Computed values

RbLuS2 (P63/mmc)
functional: r2SCANh
calculated energy band gap: 3.27 eV
experiment: RbLuS2 (R-3m): band gap = 4.0 eV (doped, band edge in photoluminescence excitation)

ZnSe (I-43m, No. 217)
functional: DFT-LDA
calculated energy band gap: 1.57 eV
experiment: ZnSe (phase not stated): band gap = 2.82 eV (6 K, direct, two-photon spectroscopy)

Mo2As2P (Amm2, No. 38)
functional: HISS
calculated energy band gap: 0.00 eV

Sr3Al2O6 (R-3c, No. 167)
functional: DD-r2SCANH
calculated energy band gap: 5.57 eV
experiment: Sr3Al2O6 (Pa-3): band gap = 6.3 eV

ordered Ba0.25Sr0.5Ca0.25S (Cmmm, No. 65), -1% biaxial strain in the (001) plane
functional: PBEsol+D3
calculated energy band gap: 2.01 eV

chalcopyrite CuAlS2, +1% biaxial strain in the (110) plane
functional: mTASK
calculated energy band gap: 2.99 eV
experiment: unstrained CuAlS2 (chalcopyrite, I-42d): band gap = 3.5 eV

HgCl2 (P-3m1, No. 164)
functional: GW (G₀W₀@PBEsol)
calculated energy band gap: 3.45 eV
experiment: HgCl2 (Pnma): band gap = 4.4 eV

SnSi5C6 (P-4m2, No. 115)
functional: HSE
calculated energy band gap: 1.94 eV

orthorhombic WO3 (Pbcn, No. 60), -1% biaxial strain in the (001) plane
functional: r²SCAN
calculated energy band gap: 2.00 eV
experiment: unstrained WO3 (P21/c): band gap = 2.6 eV

SrGaTaO5 (C2/c, No. 15), +0.75% uniaxial strain along [010]
functional: GGA-PBEsol
calculated energy band gap: 3.52 eV

ordered AgBr0.5I0.5 (P4/mmm, No. 123), on the lattice of Na2BrI
functional: WC+SOC
calculated energy band gap: 0.30 eV

ordered Ba1.5Sr0.5GeO4 (Amm2, No. 38), +1.5% shear strain between [100] and [010]
functional: r²SCAN
calculated energy band gap: 3.13 eV